DFT results

Calculations on Fe7Ni [Cmmm, orthorhombic] with PET-OMat-S (machine-learned potential) yield a bulk modulus of 139 GPa.
Calculations on Cu3FeSi4 [R3, rhombohedral] with PET-OMat-S (machine-learned potential) yield a lowest optical phonon at the zone centre (negative if imaginary) of 87.49 cm⁻¹.
Calculations on HfIr3Rh3As4 [Amm2, orthorhombic] (+1% biaxial strain in the (100) plane) with r2SCAN yield a density of states within about 0.4 eV of the Fermi level of 0.480 states/eV per atom.
Calculations on zinc-blende AlAs [F-43m] with r2SCAN yield a volume of 23 Å³ per atom. As measured, it has a volume of 22.67 Å³/atom (diffraction).
Calculations on ordered AlTe0.5Se0.5 [P4/mmm, tetragonal] with LDA yield a volume of 21 Å³ per atom.
With PBE0, we obtain for Cs3YBr6 [Fm-3m] (at 6 GPa) a theoretical band gap of 6.3 eV.
Calculations on Na4Au2SbAs [Amm2] with PBE yield a formation energy of -0.5 eV per atom.
With PET-MAD-S 1.6 (machine-learned potential), we obtain for IrCS4 [P21/c] (-1.5% uniaxial strain along [100]) an energy relative to the unstrained cell of 1.593 meV/atom and a uniaxial stress, positive in tension of -1.863 GPa.